First-principles data

According to rigid-ion Morse (force field), CoCr2O4 (No. 216) (-2.25% biaxial (111) strain at constant perpendicular cell length) has a strain energy of 14.85 meV per atom and an average in-plane stress (tensile positive) of -10.57 GPa.
At the DFT (PBE) level, Cr2Rh3Sb (No. 164) shows an a of 4.404 Å and a cell length c of 10.84 Å.
At the PBE+D3(BJ) level, GaSb3Se2Te4 (Cm) (remark: doubtful: the cells may differ in a second way, such as a distortion that only some of them made, so their differences needn't come from the stated change) shows a density of 6.531 g/cc, an average nearest-neighbor distance ⟨dNN⟩ of 2.895 Å, an a of 7.156 Å, a unit-cell parameter b of 4.126 Å, a cell length c of 19.16 Å and a β angle of the conventional unit cell of 97.34 degrees.
As measured, unstrained CSi (3-layer polytype, F-43m) has a highest zone-centre phonon of 795 cm⁻¹ (Raman). According to non-SCC DFTB (tight binding), 4H-CSi (+1.5% (0001) biaxial strain) (remark: without LO-TO splitting) has an ω_max(Γ) of 776 1/cm.
At the DFT (PBEsol) level, a nanosheet of GeSSe (biaxial in-plane strain ε = +3%) (remark: doubtful) shows an electron affinity of 6.08 eV.
According to DFT (PBEsol), GeRu (No. 221) (remark: without LO-TO splitting) has an ω_max(Γ) of 165 1/cm.
Measurements on SiYb (Cmcm) find a = 4.19, c = 3.77 Å (on the paper's own axes). Measurements on unstrained SiYb (Cmcm) find a density of 8.169 g/cm³ (X-ray). According to DFT (PBE), SiYb (No. 63) (+3% (100) biaxial strain) has an a of 4.420 Å, a unit-cell parameter b of 10.98 Å, a cell length c of 3.993 Å, a density of 6.892 g/cc, an average nearest-neighbor distance ⟨dNN⟩ of 2.783 Å and a smallest first-neighbour distance of ytterbium of 3.079 Å.
According to mBJ, AlGa2P3 (No. 119) has a theoretical band gap of 2.42 eV.
When MgO (Fm-3m) is measured, the static permittivity is 9.6 (298 K, dc). At the DFT (LDA) level, MgO (No. 225) shows a static k value of 9.3.
According to EAM (force field), MoCo2 (Fd-3m) (remark: without LO-TO splitting) has an ω_max(Γ) of 419 1/cm.
At the PBE+U level, EuLaNiGa7 (P4mm) shows an a of 4.330 Å and a cell length c of 10.68 Å.
According to DFT (r2SCAN), ReSSe (No. 187) (remark: doubtful: it includes the strain energy of another functional's geometry) has a formation enthalpy of -0.18 eV/atom.
At the SevenNet-l3i5 (machine-learned potential) level, ordered Zn0.5Cd0.5WO4 (No. 3) (uniaxially strained by +1.6% along [100], zero transverse strain) shows a strain energy of 1.638 meV per atom and a tension-positive uniaxial stress of 2.600 GPa.
According to DFT (r2SCAN), PbS4Zn3 (No. 156) has an average ε∞ of 6.231 and a n∞ (orientational average) of 2.496.
At the DFT (PBEsol) level, GeHfNZr (No. 160) shows an atomic volume of 15.3 Å³/atom.
At the rigid-ion Morse (force field) level, ordered ZrGe0.5Si0.5O4 (No. 82) (-3% uniaxial strain parallel to [100]) shows a strain energy of 10.85 meV per atom and a tension-positive uniaxial stress of -11.08 GPa.
According to AM05, ordered Sc0.5In0.5N (No. 166) has a theoretical Eg (direct) of 2.566 eV.
At the DFT (PBEsol) level, TiNbCrN3 (P-3m1) (P-3m1 order with 33% unlike pairs) shows a DOS near EF (about ±0.4 eV) of 0.462 states/eV per atom, a spin polarisation near the Fermi level of -1.82 %, a maximum local spin moment of 2.051 μB and a relative energy E_rel (reference: P3m1 ordering) of 1.807 meV per atom.
As measured, unstrained Na4SnO4 (P-1) has a volume of 15.05 Å³/atom (293 K, diffraction). At the DFT (PBEsol) level, Na4SnO4 (P-1) (-3% uniaxial strain along [001]) shows an atomic volume of 14.8 Å³/atom.
According to EAM (force field), NiPd3 (No. 221) has an aggregate compressional wave velocity VP of 4.760 km/s, a polycrystalline transverse sound velocity of 2.179 km/s and a θD from the mean sound velocity of 303.2 K.
According to DFT (LDA), ordered Sn1.5Si0.5C (No. 156) (under 8 GPa) has a DOS near EF (about ±0.2 eV) of 0.297 states/eV per atom.
According to DFT (PBEsol), Co4Hf4Si7 (No. 139) (+1% uniaxial strain parallel to [001]) has an atomic volume of 13.6 Å³/atom.
At the PET-MAD-S 1.6 (machine-learned potential) level, IrCuAl2 (P4/mmm) (at 4 GPa) (remark: without LO-TO splitting) shows an ω_max(Γ) of 396 1/cm.
According to DFT (PBE), AgBZn3 (No. 191) (under 6 GPa) has an a of 5.181 Å, a cell length c of 5.721 Å, a density of 7.862 g/cc, an average nearest-neighbor distance ⟨dNN⟩ of 2.314 Å and a first-shell ⟨d⟩ at the Ag site of 2.955 Å.
At the DFT (PBE) level, NbTiO4 (Cmmm) (remark: without LO-TO splitting) shows an ω_max(Γ) of 630 1/cm.
At the DFT (PBE) level, B6Fe20Sn3 (No. 225) shows an atomic volume of 10.9 Å³/atom.
Experimentally, Al0.75Ga0.25N (alloy, wurtzite, P63mc) has a band gap of 5.25 eV (film, 300 K, deep-UV photoluminescence). At the HSE06@PBE level, ordered Al0.75Ga0.25N (No. 221) (under 16 GPa) shows a theoretical band gap of 3.68 eV.
According to MACE-MPA-0+D3(BJ) (machine-learned potential), SnSi4C5 (P3m1) has an atomic volume of 11.4 Å³/atom.
When unstrained O7Si2Y2 (C2/m) is measured, the volume is 12.92 Å³/atom (280 K, diffraction). According to PET-OMat-S (machine-learned potential), thortveitite-type O7Si2Y2 (+0.75% (100) biaxial strain) has an atomic volume of 13.4 Å³/atom.
According to rev-vdW-DF2, GaGe2SbTe5 (No. 156) (ordered P3m1 structure with 30% unlike-atom pairs) has a formation enthalpy of -0.12 eV/atom.
In the lab, O2Zr (phase not stated) shows a band gap of 5.8 eV (gate oxide). According to HSE06@PBE, anatase-type O2Zr has a theoretical band gap of 5.83 eV.
According to DFT (PBE), GeMoSi (No. 11) (+2% uniaxial strain parallel to [100]) has an atomic volume of 15.3 Å³/atom.